Calculations on neutral antisite copper on the arsenic sublattice in Cu4SbAs (P4mm, #99) (24-atom simulation cell) with AM05 yield a D(E) averaged from about 0.4 eV below to about 0.4 eV above EF of 0.327 states/eV per atom.
With PBE+D3(BJ), we obtain for a sheet of BiSbSe2Te (C2/m) (1 layer) an average nearest-neighbor distance of 2.880 angstrom, a thickness d from the bottommost to the topmost atom of 7.286 angstrom, a lattice constant a of 4.140 angstrom and a unit-cell edge length b of 7.186 angstrom.
Calculations on Cs4BiNbBr3Cl9 (Cm, #8) with HSE06@PBE yield a calculated band-gap energy of 1.79 eV.
With PBE, we obtain for the (010) surface of monoclinic NaOH (slab thickness = 5.1 Å) (remark: doubtful: it includes the strain energy of another functional's geometry) a γ_surf of 0.49 J/m².
Calculations on the (010) surface of Ti2SiGe (C2/m, #12) (slab thickness = 5.5 Å) with PBE yield a D(E) averaged from about 0.2 eV below to about 0.2 eV above EF of 1.018 states/eV per atom.
Calculations on the (010) surface of MoMn (Cmmm, #65) (slab thickness = 16.9 Å) with PBEsol (remark: doubtful) yield an average nearest-neighbor distance of 2.543 angstrom, a z_max − z_min of the slab's atomic positions of 14.83 angstrom and a shortest interatomic distance d_min of 2.514 angstrom.
With SCAN, we obtain for CsCl-type RuSi (Pm-3m, #221) (remark: doubtful: it includes the strain energy of another functional's geometry) a heat of formation of -0.73 eV/atom. In experiments on RuSi (phase not stated), the formation enthalpy is -67 kJ/mol (298 K).
Calculations on ε-Au3In with PBEsol+D3(BJ) yield a D(E) averaged from about 0.2 eV below to about 0.2 eV above EF of 0.305 states/eV per atom.
Calculations on neutral antisite tellurium on the tin sublattice in SnWS2TeSe (P3m1, #156) (vs. pure elements, 24 atoms/cell) with rVV10 yield a ΔEf of 0.73 eV.
With r2SCAN+D4, we obtain for the (11-20) surface of HgZnSSe (P3m1, #156) (slab thickness = 6.1 Å) a calculated band-gap energy of 1.96 eV.
With PBE, we obtain for the (11-20) surface of AgInS2 (R-3m, #166) (slab thickness = 5.7 Å) an average nearest-neighbor distance of 2.540 angstrom, a z_max − z_min of the slab's atomic positions of 3.834 angstrom and a shortest interatomic distance d_min of 2.467 angstrom.
With r²SCAN, we obtain for the (001) surface of C49 HfSi2 (Cmcm, #63) (slab thickness = 9.1 Å) (remark: doubtful) a D(E) averaged from about 0.2 eV below to about 0.2 eV above EF of 0.269 states/eV per atom.
Calculations on S substituting for Br in a sheet of NiBr2 (1 in 24) with LDA yield a total spin magnetic moment of the cell of 23 μB and a largest on-site spin moment of 1.304 μB.
Calculations on a free-standing 2D crystal of 3R-MoSSe (R3m, #160) (3-layer-thick film) with PBE+D3(BJ) yield an average nearest-neighbor distance of 2.446 angstrom, a thickness d from the bottommost to the topmost atom of 15.57 angstrom and a mean spacing of neighbouring layers of 6.166 angstrom.
With PBE, we obtain for the (11-20) surface of Hg2ZnS2Se (P3m1, #156) (slab thickness = 6.2 Å) a VBM depth below vacuum of 5.68 eV.
With PBE+D3(BJ), we obtain for a free-standing 2D crystal of NiTe (R-3m, #166) (1-layer) a heat of formation of -0.03 eV/atom.
Calculations on ThPt2Si2 (P4/nmm) with SevenNet-l3i5 (machine-learned potential) yield a cell volume per atom of 18.1 Å³ per atom.
With PBE, we obtain for substitutional silver on the copper site in YPtCu4 (F-43m, #216) (sublattice concentration 1/16) a D(E) averaged from about 0.4 eV below to about 0.4 eV above EF of 0.483 states/eV per atom.
With PBE+U, we obtain for Sr2FeNiO6 (P4/mmm, #123) a magnetization M of 0.43 μB per atom. In the lab, SrFe0.5Ni0.5O3 (alloy, Pm-3m) shows a saturation moment per atom of 0.36 μB (5 K, SQUID magnetometry).
With revPBE, we obtain for substitutional sulfur on the fluorine site (site 2 of 3) in Li6F5Cl (P2/m, #10) (sublattice concentration 1/10) (remark: doubtful: it includes the strain energy of another functional's geometry) a substitution energy of 5.37 eV.
Calculations on Pb2FeNbO6 (Pmm2, #25) with HSE03 (remark: not the ground state) yield a calculated widest DOS gap near the Fermi level EF of 1.237 eV, a calculated occupied-unoccupied gap of 1.237 eV and a largest on-site spin moment of 4.231 μB. In the lab, PbFe0.5Nb0.5O3 (alloy, rhombohedral perovskite, R3) shows an ordered moment of 0.8 μB (polycrystal, for Fe, 77 K, neutron diffraction). In the lab, PbFe0.5Nb0.5O3 (perovskite, Cm) shows a band gap of 2.67 eV (ceramic).
With LDA, we obtain for Ga2Al2P3As (Cm, #8) a calculated band-gap energy of 1.32 eV.
With optB88-vdW, we obtain for Fe substituting for Mo (next to 6 Te) in Mo2SeTe3 (P3m1) (under -2.25% of biaxial strain in the (0001) plane, 1 in 8) (remark: doubtful) a total spin magnetic moment of the cell of 2 μB.
With PBEsol, we obtain for the (010) surface of Cu2InAlO4 (C2/m, #12) (slab thickness = 4.6 Å) a VBM depth below vacuum of 4.75 eV.
Calculations on Ga2NP (P3m1, #156) with r2SCAN+D3(BJ)-ATM yield a cell volume per atom of 15.5 Å³ per atom.
Calculations on C substituting for N (next to 6 Hf) in HfZrN2 (P-6m2) (16.7% C) with LDA yield a D(E) averaged from about 0.4 eV below to about 0.4 eV above EF of 0.265 states/eV per atom.
Calculations on a free-standing 2D crystal of I-Cu2WS4 (I-42m, #121) (3-layer-thick film) with PET-OMAD-S+D3(BJ) (machine-learned potential) yield an energy of cleavage of 0.62 J/m².
Calculations on a neutral cobalt vacancy (site 2 of 3) in ScCo6InN2 (P4/mmm, #123) (vs. pure elements, 40 atoms/cell) with PBEsol yield a ΔEf of 0.33 eV.
Calculations on the (0001) surface of SrCd2As2 (P-3m1, #164) (slab thickness = 22.0 Å) with SevenNet-l3i5 (machine-learned potential) yield a γ_surf of 0.35 J/m².
With r²SCAN, we obtain for the (11-20) surface of Si4C (R3m) (7.0 Å film) a D(E) averaged from about 0.2 eV below to about 0.2 eV above EF of 0.138 states/eV per atom.
With PBEsol, we obtain for FeGa3 (P42/mnm, #136) a lattice constant a of 6.202 angstrom and a lattice parameter c of 6.480 angstrom. When it is measured, a = 6.265, c = 6.557 Å (powder X-ray diffraction with Si internal standard).
With PBE, we obtain for Ta2O5 (Cmmm, #65) (remark: doubtful: it includes the strain energy of another functional's geometry) a heat of formation of -2.97 eV/atom. Measurements on Ta2O5 (phase not stated) find a formation enthalpy of -2027 kJ/mol, or -3.0014 eV/atom.